First-principles data

Calculations on V3PtB3 (vanadium platinum boride) [Cmcm] with PBE yield an energy of formation of -0.62 eV per atom.

Calculations on Hf2TiSnS8 (hafnium titanium tin sulfide) [Cm] with PBE+D3(BJ) yield a mean electron mass of 0.52 electron masses.

With HSE06+D3(BJ), we obtain for InGaPSb [P3m1] a calculated smallest direct gap of 0.675 eV.

With r²SCAN, we obtain for TiMoN [P21/c] (remark: doubtful: it includes the strain energy of another functional's geometry) an energy of formation of -0.93 eV per atom.

With rigid-ion Morse (force field), we obtain for BST50 (BaSrTi2O6) [P4/mmm] (remark: doubtful) an energy relative to the Pmm2 order of 2.658 meV/atom.

With PET-OMat-S (machine-learned potential), we obtain for Pt2Ni2GeSi3 [Pm] an energy of formation of -0.52 eV per atom.

Calculations on SrEu intermetallic [Cmmm] (applied [010]–[001] shear of +4.5%) with WC yield a net moment of 0.00 μB per atom.

When InTe (Fm-3m) is measured, the volume is 29.22 Å³/atom (diffraction). Calculations on InTe [Fm-3m] with r²SCAN yield a volume of 30.1 Å³ per atom.

Calculations on Sr2FeP2O8 [C2/m] with PBE+U yield a lattice constant a of 11.70 Å, a lattice constant b of 5.227 Å, a lattice constant c of 6.651 Å and a β of the conventional cell of 105.9 °.

Calculations on Nb2VW3 intermetallic [Cmmm] with r²SCAN yield a density of states within about 0.2 eV of the Fermi level of 0.676 states/eV per atom.

Calculations on Tl2Te5 [I4/m] with AM05 yield an energy of formation of -0.03 eV per atom.

With PBEsol, we obtain for BaAl2ZrO6 (barium aluminum zirconium oxide) [P4/mmm] a calculated smallest direct gap of 2.092 eV.

With r²SCAN, we obtain for NaVOF3 [C2/m] a largest spin moment on one atom of 1.080 μB.

With PBEsol, we obtain for CSiO4 [F-43m] (remark: doubtful: it includes the strain energy of another functional's geometry) an energy of formation of -1.69 eV per atom.

With PBE, we obtain for YSc6InN8 (yttrium scandium indium nitride) [C2/m] a mean electron mass of 0.28 electron masses.

With PBEsol, we obtain for alpha-magnesium bismuthide a volume of 27.5 Å³ per atom.

With rev-vdW-DF2, we obtain for TiAl3-type TaPd3 a density of states within about 0.2 eV of the Fermi level of 0.381 states/eV per atom and a mean Fermi velocity of 5.123 10⁵ m/s.

With r²SCAN, we obtain for Co2AlO4 (cobalt aluminum oxide) [Imma] (remark: not the ground state; doubtful: two programs disagree under PBEsol) a largest spin moment on one atom of 2.596 μB.

Experimentally, SrRuO3 (Pnma) has a volume of 12.08 Å³/atom (diffraction). With r²SCAN, we obtain for cubic SRO [Pm-3m] a volume of 12.2 Å³ per atom.

Calculations on PbSnSTe [R3m] (+1.2% biaxial strain in the (0001) plane) with PBE yield an energy relative to the unstrained cell of 1.901 meV/atom and a mean in-plane stress, positive in tension of 0.819 GPa.

Calculations on Ti2Sn3S5Se5 [P3m1] with rev-vdW-DF2 yield an energy of formation of -0.75 eV per atom.

Calculations on Zn2PCl [P-4m2] (fixed Ni2PCl cell) with PBE (remark: without LO-TO splitting) yield a top optical phonon of 461 cm⁻¹.

With PBE+D2, we obtain for a sheet of GeSb2Te4 (remark: doubtful) an electron affinity of 4.17 eV.

Calculations on WMo3S6Se2 [Cm] (at 4 gigapascals) with PET-OMAD-S+D3(BJ) (machine-learned potential) yield a volume of 16.2 Å³ per atom.